Relaxed structures from a DFT study of Ir on Al's site in AlP (F-43m)

They can include metastable forms and reference structures, such as a clean host or a free molecule. Learned potentials proposed many of the starting structures, and made any amorphous part.

A periodic cell (Al26IrP27, charge +1, net moment 1 μB), relaxed in DD-RSH-CAM with forces of up to 0.11 eV/Å left:
54
Lattice="-8.2175 0 8.2175 0 8.2175 8.2175 -8.2175 8.2175 0" pbc="T T T"
Al -5.482 5.483 0.027
Al -2.748 0.048 2.727
Al -2.739 5.445 2.726
Al -8.194 5.482 2.74
Al -8.239 10.926 2.732
Al -5.442 8.17 2.778
P -4.115 4.098 4.104
P -6.849 6.839 4.122
P -9.587 9.58 4.118
Al -2.787 8.18 5.429
Al -5.492 0.049 5.471
Al -2.743 2.737 5.474
Al -5.494 5.446 5.479
Al -0.044 5.489 5.467
Al -8.221 8.203 5.487
Al -5.494 10.949 5.477
P -6.866 4.078 6.846
P -9.593 6.835 6.845
P -4.138 6.843 6.83
P -12.318 9.581 6.848
P -6.86 9.588 6.843
P -9.593 12.329 6.843
Ir -8.23 0.05 8.207
Al -5.49 2.707 8.196
Al -8.227 5.457 8.209
Al -2.749 5.492 8.172
Al -10.951 8.203 8.216
Al -5.503 8.203 8.206
Al -2.75 10.929 8.217
Al -8.225 10.952 8.21
P -9.518 15.132 9.518
P -9.589 4.078 9.571
P -12.315 6.838 9.588
P -6.863 6.834 9.573
P -15.068 9.458 9.591
P -9.593 9.588 9.575
P -4.137 9.585 9.569
P -12.332 12.325 9.576
P -6.859 12.328 9.579
Al -5.494 5.474 10.942
Al -8.231 8.204 10.932
Al -10.96 10.948 10.943
Al -5.489 10.957 10.948
P -9.604 6.843 12.298
P -12.336 9.606 12.319
P -6.868 9.585 12.299
P -15.076 12.326 12.321
P -9.599 12.327 12.313
P -12.335 15.066 12.318
Al -8.222 10.932 13.682
Al -10.96 13.69 13.695
P -9.607 9.485 15.04
P -12.339 12.326 15.057
P -15.14 15.133 15.133

A periodic cell (Al26IrP27), relaxed in DD-RSH-CAM:
54
Lattice="-8.2175 0 8.2175 0 8.2175 8.2175 -8.2175 8.2175 0" pbc="T T T"
Al -2.713 0.04 2.717
Al -2.71 5.409 2.716
Al -8.197 5.537 2.721
Al -5.396 8.166 2.826
Al -8.178 10.902 2.751
P -4.106 4.093 4.111
P -9.575 9.586 4.133
P -6.824 6.829 4.153
Al -2.818 8.178 5.395
Al -5.503 0.04 5.501
Al -5.498 5.409 5.51
Al -10.958 5.485 5.478
Al -8.206 8.205 5.496
Al -10.947 10.96 5.49
Al -5.486 10.973 5.487
P -4.141 6.836 6.828
P -9.584 12.35 6.849
P -6.871 4.028 6.869
P -9.578 6.834 6.859
P -12.306 9.585 6.86
P -6.851 9.6 6.854
Ir -8.225 0.211 8.212
Al -8.216 5.437 8.219
Al -13.72 5.538 8.24
Al -2.71 5.541 8.197
Al -10.942 8.205 8.229
Al -5.49 8.207 8.21
Al -2.75 10.911 8.172
Al -8.215 10.976 8.22
Al -13.691 10.9 8.256
P -9.465 15.194 9.483
P -9.564 4.028 9.565
P -12.287 6.83 9.611
P -6.856 6.836 9.577
P -9.582 9.6 9.583
P -4.124 9.589 9.574
P -6.846 12.349 9.591
P -12.31 12.356 9.581
P -14.988 9.418 9.675
Al -8.225 8.207 10.942
Al -10.948 10.973 10.949
Al -5.483 10.959 10.95
Al -5.477 5.485 10.958
P -9.607 6.835 12.289
P -12.329 9.634 12.323
P -6.86 9.59 12.306
P -15.07 12.357 12.343
P -9.586 12.363 12.304
P -12.327 15.089 12.326
Al -8.236 5.541 13.72
Al -8.263 10.914 13.677
P -9.677 9.459 14.964
P -12.348 12.362 15.069
P -15.175 15.196 15.182

A periodic cell (Al26IrP27, charge -1, net moment 3 μB), relaxed in DD-RSH-CAM:
54
Lattice="-8.2175 0 8.2175 0 8.2175 8.2175 -8.2175 8.2175 0" pbc="T T T"
P -4.109 4.114 4.109
P -6.847 6.854 4.102
P -9.588 9.594 4.103
Al -5.482 5.485 5.482
Al -8.218 8.218 5.472
Al -10.953 10.956 5.481
P -6.847 4.105 6.846
P -9.588 6.849 6.847
P -4.102 6.855 6.847
P -12.332 9.594 6.847
P -6.845 9.592 6.845
P -9.588 12.337 6.847
Al -8.216 5.468 8.218
Al -10.963 8.218 8.217
Al -5.471 8.218 8.219
Al -13.717 10.936 8.238
Al -8.217 10.963 8.218
Al -10.941 13.713 8.234
Ir -8.216 16.425 8.219
P -9.588 4.105 9.589
P -6.847 6.849 9.588
P -12.332 6.854 9.588
P -15.089 9.561 9.565
P -9.589 9.593 9.59
P -4.102 9.594 9.588
P -12.328 12.327 9.58
P -6.848 12.337 9.588
P -9.566 15.082 9.57
Al -13.713 8.244 10.939
Al -16.413 10.936 10.936
Al -8.235 13.711 10.944
Al -10.939 16.421 10.941
Al -10.952 5.484 10.954
Al -8.216 8.219 10.965
Al -10.964 10.96 10.967
Al -5.482 10.956 10.954
Al -13.692 13.687 10.96
P -9.587 6.854 12.333
P -12.326 9.581 12.327
P -6.847 9.594 12.333
P -15.072 12.328 12.324
P -9.579 12.327 12.329
P -12.326 15.072 12.326
Al -10.936 8.245 13.716
Al -8.24 10.935 13.718
Al -13.686 10.961 13.688
Al -16.417 13.712 13.711
Al -10.959 13.686 13.693
Al -13.712 16.421 13.713
P -9.561 9.56 15.091
P -12.323 12.327 15.074
P -15.084 15.082 15.085
Al -10.933 10.935 16.413
Al -13.709 13.711 16.418

A periodic cell (Al26IrP27, charge -2, net moment 2 μB), relaxed in DD-RSH-CAM:
54
Lattice="-8.2175 0 8.2175 0 8.2175 8.2175 -8.2175 8.2175 0" pbc="T T T"
P -4.107 4.1 4.11
P -6.846 6.836 4.114
P -9.587 9.585 4.102
Al -5.492 5.458 5.497
Al -8.214 8.211 5.473
Al -10.944 10.949 5.491
P -4.11 6.837 6.849
P -12.336 9.586 6.848
P -6.845 9.597 6.848
P -9.587 12.354 6.849
P -6.85 4.063 6.853
P -9.585 6.838 6.851
Ir -8.233 0.187 8.204
Al -8.216 5.44 8.218
Al -10.965 8.212 8.22
Al -5.469 8.213 8.218
Al -8.215 10.98 8.22
Al -13.722 10.9 8.277
Al -10.906 13.754 8.264
P -9.489 15.153 9.508
P -9.581 4.064 9.584
P -12.323 6.836 9.59
P -6.85 6.838 9.585
P -15.025 9.505 9.634
P -9.589 9.597 9.588
P -4.098 9.586 9.589
P -12.321 12.34 9.57
P -6.845 12.354 9.589
Al -10.939 5.458 10.942
Al -16.377 10.901 10.935
Al -5.487 10.949 10.947
Al -8.259 13.749 10.917
Al -10.909 16.392 10.913
Al -13.682 8.222 10.973
Al -8.218 8.213 10.963
Al -10.967 10.972 10.969
Al -13.685 13.681 10.967
P -9.585 6.837 12.323
P -12.327 9.592 12.326
P -6.845 9.585 12.335
P -15.08 12.341 12.332
P -9.574 12.342 12.32
P -12.327 15.083 12.326
Al -10.971 8.223 13.679
Al -8.272 10.909 13.712
Al -13.683 10.972 13.686
Al -10.966 13.681 13.687
Al -16.39 13.753 13.743
Al -13.741 16.391 13.742
P -9.645 9.537 15
P -12.332 12.341 15.081
P -15.151 15.154 15.158
Al -10.935 10.908 16.379
Al -13.739 13.751 16.393

A periodic cell (Al26IrP27, charge -4), relaxed in DD-RSH-CAM with forces of up to 0.14 eV/Å left:
54
Lattice="-8.2175 0 8.2175 0 8.2175 8.2175 -8.2175 8.2175 0" pbc="T T T"
P -4.115 4.108 4.104
P -6.858 6.838 4.08
P -9.599 9.582 4.085
Al -8.223 8.205 5.45
Al -5.508 5.474 5.491
Al -10.954 10.941 5.485
P -6.86 4.068 6.84
P -9.6 6.835 6.837
P -4.094 6.835 6.837
P -12.357 9.58 6.835
P -6.848 9.594 6.831
P -9.599 12.352 6.837
Ir -8.229 0.06 8.209
Al -8.227 5.44 8.21
Al -10.987 8.207 8.212
Al -5.462 8.207 8.202
Al -8.229 10.975 8.208
Al -13.765 10.879 8.286
Al -10.91 13.741 8.282
P -9.512 15.116 9.508
P -9.595 4.067 9.576
P -12.356 6.837 9.577
P -6.859 6.844 9.577
P -15.105 9.505 9.552
P -9.605 9.593 9.589
P -4.101 9.58 9.585
P -12.349 12.329 9.562
P -6.856 12.346 9.579
Al -10.945 5.474 10.927
Al -13.744 8.276 10.908
Al -16.369 10.877 10.891
Al -5.497 10.945 10.938
Al -8.294 13.739 10.896
Al -10.901 16.362 10.889
Al -8.235 8.204 10.974
Al -10.991 10.97 10.977
Al -13.696 13.673 10.961
P -9.601 6.835 12.342
P -12.335 9.565 12.318
P -6.853 9.581 12.33
P -15.091 12.327 12.307
P -9.577 12.325 12.328
P -12.34 15.079 12.314
Al -10.923 8.284 13.733
Al -8.304 10.875 13.744
Al -13.677 10.969 13.663
Al -16.373 13.743 13.742
Al -10.981 13.667 13.67
Al -13.771 16.361 13.747
P -9.56 9.509 15.089
P -12.324 12.325 15.078
P -15.152 15.118 15.139
Al -10.906 10.874 16.349
Al -13.759 13.739 16.358

A periodic cell (Al26IrP27, charge -3, net moment 1 μB), relaxed in DD-RSH-CAM:
54
Lattice="-8.2175 0 8.2175 0 8.2175 8.2175 -8.2175 8.2175 0" pbc="T T T"
P -4.107 4.103 4.105
P -6.844 6.837 4.086
P -9.577 9.591 4.081
Al -5.482 5.483 5.49
Al -8.208 8.212 5.451
Al -10.951 10.93 5.481
P -6.843 4.093 6.845
P -4.078 6.839 6.848
P -9.585 6.852 6.844
P -12.356 9.588 6.85
P -6.837 9.589 6.839
P -9.589 12.328 6.838
Ir -8.215 0.097 8.212
Al -8.213 5.458 8.215
Al -10.98 8.212 8.219
Al -5.446 8.214 8.211
Al -8.212 10.969 8.215
Al -13.748 10.915 8.288
Al -10.895 13.726 8.268
P -9.474 15.098 9.488
P -9.583 4.093 9.586
P -12.347 6.837 9.582
P -6.841 6.854 9.584
P -15.073 9.536 9.585
P -9.589 9.589 9.589
P -4.068 9.587 9.578
P -12.327 12.335 9.572
P -6.838 12.33 9.592
Al -10.943 5.482 10.943
Al -13.725 8.261 10.925
Al -16.359 10.919 10.906
Al -5.475 10.928 10.946
Al -8.264 13.725 10.905
Al -10.874 16.371 10.885
Al -8.217 8.213 10.978
Al -10.972 10.968 10.975
Al -13.679 13.684 10.966
P -9.581 6.838 12.342
P -12.321 9.571 12.325
P -6.849 9.591 12.349
P -15.069 12.336 12.318
P -9.573 12.333 12.327
P -12.322 15.096 12.324
Al -10.915 8.263 13.723
Al -8.285 10.919 13.744
Al -13.669 10.969 13.674
Al -16.381 13.724 13.742
Al -10.964 13.679 13.681
Al -13.769 16.371 13.764
P -9.571 9.541 15.064
P -12.318 12.335 15.076
P -15.168 15.096 15.16
Al -10.893 10.917 16.358
Al -13.748 13.726 16.379

A periodic cell (Al26IrP27, net moment 2 μB), relaxed in DD-RSH-CAM with forces of up to 0.11 eV/Å left:
54
Lattice="-8.2175 0 8.2175 0 8.2175 8.2175 -8.2175 8.2175 0" pbc="T T T"
Al -5.485 5.468 0.023
Al -2.691 0.008 2.695
Al -8.192 5.464 2.741
Al -2.744 5.482 2.742
P -4.109 4.104 4.108
P -6.843 6.854 4.107
P -9.578 9.591 4.098
Al -5.526 0.007 5.523
Al -8.224 2.746 5.492
Al -10.958 5.486 5.479
Al -5.474 5.482 5.476
Al -0.027 5.464 5.478
Al -8.215 8.217 5.475
Al -10.964 10.938 5.473
P -6.848 4.123 6.846
P -9.589 6.858 6.848
P -4.102 6.855 6.843
P -6.84 9.586 6.843
P -9.592 12.301 6.844
P -12.342 9.592 6.857
Ir -8.212 0.017 8.222
Al -10.935 2.743 8.209
Al -5.497 2.745 8.224
Al -8.217 5.486 8.218
Al -2.731 5.47 8.193
Al -10.965 8.216 8.22
Al -5.469 8.217 8.216
Al -8.217 10.939 8.218
P -9.491 15.049 9.503
P -9.588 4.123 9.588
P -12.333 6.854 9.591
P -6.845 6.858 9.588
P -15.086 9.569 9.58
P -9.595 9.587 9.592
P -4.093 9.592 9.578
P -12.325 12.337 9.589
P -6.844 12.303 9.591
Al -8.213 2.75 10.946
Al -5.475 5.488 10.957
Al -13.702 8.232 10.954
Al -8.219 8.217 10.961
Al -5.472 10.938 10.962
Al -10.961 10.957 10.963
P -9.592 6.855 12.328
P -12.325 9.591 12.328
P -6.857 9.592 12.338
P -15.059 12.338 12.326
P -9.591 12.337 12.327
P -12.325 15.096 12.327
Al -10.946 8.234 13.703
Al -13.689 10.958 13.692
P -9.561 9.566 15.08
P -12.325 12.337 15.065
P -15.161 15.048 15.149

A periodic cell (Al26IrP27, charge -2), relaxed in DD-RSH-CAM:
54
Lattice="-8.2175 0 8.2175 0 8.2175 8.2175 -8.2175 8.2175 0" pbc="T T T"
P -4.109 4.1 4.109
P -6.845 6.838 4.103
P -9.569 9.595 4.085
Al -5.472 5.485 5.492
Al -8.21 8.215 5.464
Al -10.974 10.91 5.476
Al -8.211 13.692 5.503
P -6.847 4.113 6.848
P -9.596 6.86 6.848
P -6.832 9.589 6.842
P -9.603 12.292 6.832
P -4.07 6.842 6.85
P -12.379 9.588 6.868
Ir -8.216 0.097 8.221
Al -8.216 5.479 8.218
Al -10.99 8.213 8.225
Al -5.444 8.213 8.211
Al -8.217 10.95 8.218
Al -10.888 13.71 8.242
Al -5.547 13.712 8.192
Al -13.756 10.945 8.289
P -9.409 15.063 9.47
P -9.586 4.114 9.588
P -12.365 6.842 9.584
P -6.839 6.861 9.588
P -15.079 9.559 9.619
P -9.602 9.589 9.592
P -4.057 9.589 9.567
P -12.321 12.348 9.578
P -6.832 12.294 9.601
Al -10.963 5.486 10.944
Al -13.727 8.254 10.947
Al -16.376 10.959 10.927
Al -8.223 13.692 10.931
Al -10.852 16.396 10.874
Al -8.223 8.215 10.972
Al -5.462 10.911 10.959
Al -10.976 10.968 10.976
Al -13.675 13.703 10.967
P -9.59 6.838 12.332
P -12.324 9.578 12.328
P -9.592 12.349 12.326
P -15.058 12.351 12.326
P -12.323 15.123 12.328
P -6.867 9.596 12.352
Al -10.92 8.256 13.709
Al -13.673 10.97 13.679
Al -8.279 10.958 13.73
Al -10.974 13.697 13.688
Al -13.8 16.394 13.778
P -9.57 9.559 15.041
P -12.331 12.347 15.078
P -15.244 15.063 15.182
Al -10.893 10.946 16.364

A periodic cell (Al26IrP27, charge -2), relaxed in DD-RSH-CAM with forces of up to 0.13 eV/Å left:
54
Lattice="-8.2175 0 8.2175 0 8.2175 8.2175 -8.2175 8.2175 0" pbc="T T T"
Al -2.734 5.463 2.728
P -4.11 4.093 4.108
P -6.843 6.836 4.115
P -9.582 9.584 4.1
Al -5.481 5.464 5.493
Al -8.21 8.213 5.471
Al -10.955 10.936 5.483
P -4.097 6.838 6.846
P -9.593 6.852 6.849
P -6.833 9.59 6.844
P -9.591 12.323 6.844
P -6.852 4.089 6.855
P -12.348 9.589 6.85
Ir -8.225 0.159 8.216
Al -8.217 5.467 8.217
Al -10.982 8.213 8.221
Al -5.453 8.213 8.215
Al -8.217 10.955 8.218
Al -13.728 10.921 8.274
Al -10.904 13.733 8.253
P -9.478 15.124 9.504
P -9.581 4.09 9.582
P -12.336 6.836 9.59
P -6.842 6.851 9.586
P -15.032 9.533 9.638
P -9.601 9.59 9.591
P -4.085 9.588 9.583
P -12.32 12.343 9.577
P -6.843 12.322 9.591
Al -16.384 10.925 10.938
Al -8.243 13.728 10.921
Al -10.898 16.396 10.906
Al -13.693 8.229 10.969
Al -8.223 8.213 10.965
Al -5.479 10.933 10.951
Al -10.97 10.97 10.973
Al -13.681 13.692 10.966
P -9.59 6.837 12.322
P -12.326 9.59 12.327
P -6.854 9.584 12.336
P -15.071 12.347 12.331
P -9.58 12.346 12.322
P -12.325 15.087 12.327
Al -10.956 8.233 13.686
Al -8.267 10.929 13.714
Al -13.679 10.971 13.683
Al -16.406 13.731 13.736
Al -10.969 13.689 13.689
Al -13.754 16.397 13.747
P -9.623 9.548 15.01
P -12.333 12.343 15.077
P -15.168 15.128 15.158
Al -10.924 10.925 16.379
Al -13.746 13.733 16.402

A periodic cell (Al26IrP27, charge -1, net moment 1 μB), relaxed in DD-RSH-CAM:
54
Lattice="-8.2175 0 8.2175 0 8.2175 8.2175 -8.2175 8.2175 0" pbc="T T T"
Al -8.204 5.497 2.717
Al -10.88 8.205 2.677
Al -5.454 8.213 2.765
P -4.101 4.087 4.108
P -6.829 6.832 4.121
P -9.568 9.586 4.099
Al -5.473 5.451 5.494
Al -8.204 8.207 5.474
Al -10.95 10.93 5.483
P -9.582 6.845 6.848
P -4.098 6.839 6.843
P -6.832 9.589 6.841
P -9.585 12.318 6.843
P -6.847 4.078 6.852
P -12.341 9.585 6.86
Ir -8.246 0.158 8.185
Al -8.212 5.457 8.216
Al -10.962 8.207 8.222
Al -5.461 8.209 8.212
Al -8.208 10.954 8.216
Al -10.9 13.732 8.223
Al -5.511 13.723 8.213
Al -13.725 10.917 8.269
P -9.42 15.116 9.476
P -9.574 4.078 9.581
P -12.321 6.835 9.593
P -6.84 6.843 9.582
P -15.04 9.486 9.632
P -9.589 9.59 9.587
P -4.081 9.586 9.571
P -12.311 12.345 9.57
P -6.834 12.315 9.592
Al -10.942 5.452 10.943
Al -16.381 10.925 10.936
Al -8.216 8.209 10.956
Al -5.469 10.928 10.952
Al -10.959 10.968 10.961
Al -13.676 13.696 10.96
P -9.584 6.833 12.314
P -12.324 9.599 12.32
P -6.854 9.585 12.334
P -15.064 12.348 12.328
P -9.582 12.353 12.312
P -12.321 15.107 12.323
Al -10.973 8.213 13.658
Al -8.257 10.943 13.697
Al -13.681 10.97 13.686
Al -16.426 13.72 13.725
Al -10.962 13.698 13.687
Al -13.76 16.42 13.758
P -9.647 9.553 14.976
P -12.333 12.352 15.07
P -15.198 15.111 15.197
Al -10.932 10.939 16.381

A periodic cell (Al26IrP27, charge +1, atomic moments summing to 0.6 μB), relaxed in r2SCAN:
54
Lattice="-8.2175 0 8.2175 0 8.2175 8.2175 -8.2175 8.2175 0" pbc="T T T"
Al -5.474 5.496 0.046
Al -5.487 2.755 2.745
Al -2.739 5.46 2.743
Al -2.752 0.06 2.752
Al -0.024 2.73 2.756
Al -8.191 5.495 2.762
Al -5.445 8.186 2.79
P -4.117 4.112 4.119
P -6.848 6.854 4.141
P -9.587 9.594 4.138
Al -2.784 8.195 5.449
Al -5.483 0.063 5.482
Al -2.742 2.756 5.49
Al -10.957 5.49 5.495
Al -5.491 5.461 5.496
Al -0.043 5.5 5.478
Al -8.219 8.218 5.506
Al -5.49 10.961 5.493
P -4.137 6.859 6.848
P -6.867 4.095 6.864
P -9.591 6.852 6.864
P -12.313 9.596 6.864
P -6.859 9.605 6.86
P -9.591 12.344 6.859
Ir -8.229 0.057 8.224
Al -5.481 2.731 8.207
Al -8.227 5.475 8.227
Al -2.754 5.5 8.188
Al -10.948 8.22 8.235
Al -5.503 8.219 8.222
Al -8.224 10.969 8.229
Al -2.757 10.951 8.237
P -9.532 15.134 9.547
P -9.588 4.093 9.587
P -12.311 6.854 9.606
P -6.864 6.853 9.59
P -15.066 9.492 9.606
P -9.594 9.607 9.594
P -4.135 9.596 9.587
P -12.332 12.34 9.598
P -6.857 12.344 9.596
Al -8.232 8.222 10.949
Al -5.495 5.491 10.957
Al -10.96 10.963 10.963
P -9.603 6.858 12.314
P -12.336 9.616 12.334
P -6.865 9.598 12.315
P -15.069 12.34 12.338
P -9.601 12.343 12.331
P -12.336 15.075 12.336
Al -8.217 10.953 13.693
P -9.606 9.513 15.058
P -12.339 12.342 15.069
P -15.124 15.134 15.136
